{"compound": "ThAuSn", "space_group": "P63/mmc", "method": "DFT (r2SCAN)", "formation enthalpy [eV per atom]": -0.7}
{"compound": "K2NiH6", "space_group": "#225", "method": "DD-r2SCANH", "DD-r²SCANH Eg(min. direct) − Eg(fundamental) [eV]": 0.08}
{"compound": "Na2TiOBr4", "space_group": "#44", "method": "hybrid DFT (HSE06)", "calculated Eg [eV]": 3.2}
{"compound": "Ba2ScO3F", "space_group": "#107", "method": "DFT (r2SCAN)", "max. k_t² [%]": 9.2, "maximum longitudinal piezoelectric coefficient d33 [pC/N]": 11.2, "maximum longitudinal piezoelectric constant e33 [C m⁻²]": 1.27, "maximum effective transverse piezoelectric coefficient e31,f [C m⁻²]": 0.55, "highest longitudinal piezoelectric g constant [mV m/N]": 90.7, "maximum energy harvesting figure of merit e31,f²/ε [GPa]": 2.5}
{"compound": "Th2PbBiPo2", "space_group": "#115", "method": "DFT (r2SCAN)", "r2SCAN resistivity of a square wire of width 8 nm at 300 K [uOhm cm]": 32.0}
{"compound": "Sr2BeF6", "space_group": "#15", "system": "temperature: 300", "method": "Boltzmann equation in PET-MAD, on a structure that the potential relaxed and DFT didn't", "directionally averaged lattice contribution to the thermal conductivity at 300 K (MLFF + BTE) [W/m-K]": 1.99, "lattice thermal conductivity (LTC) along the highest-LTC direction, MLFF-based BTE, 300 K [W/m-K]": 2.35, "lattice contribution to the thermal conductivity at 300 K, minimized over direction (Boltzmann equation, ML interatomic potential) [W/m-K]": 1.55, "ratio of largest to smallest principal lattice thermal conductivity at 300 K from the phonon Boltzmann equation with a machine-learnt potential": 1.51, "average lattice thermal conductivity without isotope scattering at 300 K from the Boltzmann transport equation with a machine-learned interatomic potential [W/m-K]": 1.99, "avg. phonon linewidth/frequency (300 K, BTE, ML potential) [%]": 3.6}
{"compound": "InHf2N3", "space_group": "R-3m", "method": "r2SCAN+rVV10", "formation enthalpy [eV per atom]": -1.5}
{"compound": "RbLiGeF6", "space_group": "#216", "method": "DFT (r2SCAN)", "magnetization M [Bohr magnetons per atom]": 0.0}
{"compound": "AgS", "space_group": "#63", "system": "wavelength: 633, thickness: 10", "method": "DFT (PBE)", "lowest principal plasma energy [eV]": 0.91, "width of the transparency window above the lowest plasmon [eV]": 0.00, "spectral reflectance at 633 nm [%]": 19, "−ε′/ε″ (633 nm)": 0.00, "color coordinate L*": 47, "a* value": 4}
{"compound": "BaTaS3", "space_group": "#194", "method": "r2SCAN, for the best-conducting or the mean polarisation", "lowest plasmon energy ħω_p (highest-conductivity or averaged polarization) [eV]": 1.46}
{"compound": "La2NiN", "space_group": "#63", "method": "DFT (r2SCAN)", "average volume per atom [Å³ per atom]": 20}
{"compound": "anatase (titanium dioxide)", "method": "DD-r2SCANH", "calculated Eg [eV]": 3.9, "observed": "optical gap 3.2 eV (the edge, not the first allowed direct transition, at room temperature, by optical absorption)"}
{"compound": "KTi3Bi5", "space_group": "#191", "method": "r2SCAN+rVV10", "formation enthalpy [eV per atom]": -0.3}
{"compound": "CoCuBe2", "space_group": "#225", "method": "DFT (r2SCAN)", "average volume per atom [Å³ per atom]": 9}
{"compound": "LaBi2O4Cl", "space_group": "P4/mmm", "method": "r2SCAN+rVV10", "magnetization M [Bohr magnetons per atom]": 0.0}
{"compound": "InSb3Te2", "space_group": "#164", "method": "r2SCAN+rVV10", "solar absorptance of a flat surface [%]": 18, "−ε′/ε″ (633 nm)": 1.11, "spectral reflectance at 633 nm [%]": 81, "visible light transmission (VLT) at 10 nm film thickness [%]": 14, "633 nm reflectivity contrast between light polarizations [points]": 1, "average interband ε2 from 800 to 2500 nm": 113.9}